DFT results

| compound | space group | case | functional | remark | result | measured |
|---|---|---|---|---|---|---|
| AlCo2V | Fm-3m | Vac(Co)^{0} center, 32-atom supercell | r2SCAN | - | DOS within ~0.4 eV of E_F 0.432 states/eV per atom; net spin magnetization integrated over the cell 13 Bohr magnetons; highest spin magnetic moment among all atomic sites 1.220 Bohr magnetons | - |
| (11-20)-oriented AlIn2P2Sb surface | P-3m1 | t_film = 3.8 Å | r2SCAN | - | valence band maximum below the vacuum level 4.9 eV | - |
| (10-10)-oriented wurtzite OZn surface | - | t_film = 5.6 Å | HSE06@PBE | - | valence band maximum below the vacuum level 7.4 eV | ionisation energy = 7.82 eV ((10-10) face) |
| BaPPt | P2_13 | V(P)^{0} center, 24-atom host supercell, chemical potentials taken from the elemental phases | PBEsol | - | energy of formation 3.0 eV | - |
| (11-20)-oriented CNZr2 surface | R-3m | t_film = 6.5 Å | PBEsol | - | DOS within ~0.2 eV of E_F 0.503 states/eV per atom | - |
| S2W | P6_3/mmc | V(S)^{0} center, 24-atom supercell at -1.5% (0001) epitaxial strain | PBE+D3(BJ) | - | calculated largest E_g near the Fermi energy 0.537 eV; calculated HOMO-LUMO gap 0.537 eV | undoped S2W (P63/mmc): band gap = 1.4 eV (indirect, bulk) |
| (100)-oriented HfN4Ti2Zr surface | I4/mmm | t_film = 6.6 Å | PBEsol | - | average nearest-neighbor distance ⟨d_NN⟩ 2.118 angstrom; vertical distance between the film's topmost and bottommost nuclei 4.591 angstrom; smallest interatomic separation 1.993 angstrom | - |
| AlBN2 | P3m1 | (11-20) surface, 7.1 Å film | PBE | - | EA 2.9 eV | - |
| AlCu5 | P2/m | - | EAM (force field) | - | atomic volume 12 Å^3/atom | - |
| (11-20)-oriented F3Lu surface | P-3m1 | t_film = 5.8 Å | HSE06@PBE | - | calculated VBM–CBM gap 9.2 eV | - |
| (100)-oriented InN4Sc2Y surface | I-4m2 | t_film = 9.3 Å | r2SCAN | - | calculated direct band gap 1.336 eV | - |
| AsGa2In2P3 | Pmm2 | In(As)^{0} center, 32-atom host supercell, chemical potentials taken from the elemental phases | PBEsol | - | energy of formation 2.1 eV | - |
| Se | P3121 | neutral Li interstitial, under -1% of biaxial strain in the (0001) plane, 27-atom cell, from the pure elements | PBE+D3(BJ) | doubtful | energy of formation -0.9 eV | - |
| (110)-oriented zinc blende GeSi surface | F-43m | H-terminated 3.9 Å slab | PBEsol | - | EA 2.9 eV | - |
| BP | P-6m2 | B(i)^{0} center, in the phosphorus-rich limit, using a cell of 36 atoms | rSCAN | doubtful: it includes the strain energy of another functional's geometry | energy of formation 3.1 eV | - |
| (010)-oriented CoFeNi surface | Imm2 | t_film = 7.0 Å | MACE-MPA-0 (machine-learned potential) | - | surface energy per unit area 2.5 J m⁻² | - |
| GeSi3 | Cc | - | Tersoff (force field) | - | atomic volume 19 Å^3/atom | - |
| GaGeTa6 | Pm-3 | - | LDA | doubtful: it includes the strain energy of another functional's geometry | enthalpy of mixing ΔH_mix from the Pm-3n end members Ta3Ge and Ta3Ga 2.883 meV per atom | - |
| Al2GaN4Sc | Pm | V(N)^{0} center (next to 1 Al, 1 Ga and 2 Sc), 32-atom supercell | PBEsol | - | mean radial displacement of the defect's first coordination shell (positive outward) -0.101 angstrom; largest host-atom relaxation distance 0.193 angstrom | - |
| P | - | ultrathin sheet | PBEsol | - | valence band maximum below the vacuum level 6.2 eV | - |
| C14 Laves phase Fe2Ta | - | Mn(Ta) center, 1/12 substitution | r2SCAN | - | DOS within ~0.4 eV of E_F 0.811 states/eV per atom; spin polarisation in the vicinity of the Fermi level 15.17 %; net spin magnetization integrated over the cell 51.48 Bohr magnetons; highest spin magnetic moment among all atomic sites 3.522 Bohr magnetons | - |
| Al5GaPSb5 | Pm | - | PET-OMat-S (machine-learned potential) | - | incompressibility 51 GPa | - |
| InN2Sc | Cm | - | vdW-DF-cx | - | average electron effective mass 0.47 m_e | - |
| ZrTiSi2 | P21/m | (010) surface, 3.7 Å film | PET-MAD-S 1.6 (machine-learned potential) | - | surface energy per unit area 1.9 J m⁻² | - |